## Fe2MgO3 in C2/m, #12, 1.5 GPa
PET-OMat-S (machine-learned potential) results
remark: not the ground state; doubtful
volume: 10.2 Å³/atom

## CaCd2ZnSe4 in R3m
r2SCAN results
volume: 28.7 Å³/atom

## PbCs2Cl2At2 in I4/mmm, #139
LDA results
volume: 41.0 Å³/atom

## CaBrF in F-43m
PBEsol results
volume: 21.8 Å³/atom

## AlZnNi4Zr2 in P-3m1, #164
PET-OMat-S (machine-learned potential) results
volume: 14.6 Å³/atom

## PtAg2In in I-4m2
PBEsol results
remark: doubtful: it relaxed to a cell whose proportions differ from the given one's by over 8%
volume: 16.9 Å³/atom

## ordered Hf0.5Ti0.5Se2 in C2/m, #12
rVV10 results
volume: 24.2 Å³/atom

## tetragonal potassium azide in I4/mcm, #140
PBEsol results
volume: 16.2 Å³/atom
experimental value: volume 16.62 Å³/atom (diffraction)

## AgPt3Mo4 in Cmm2, #35
PBEsol results
volume: 15.1 Å³/atom

## Mg2CaBN3 in P63/mmc
optB88-vdW results
volume: 14.7 Å³/atom

## In2Ba in P63/mmc, #194
r2SCAN results
volume: 33.1 Å³/atom

## In2CuAsTe2 in I-4m2, #119
HSE06 results
volume: 29.8 Å³/atom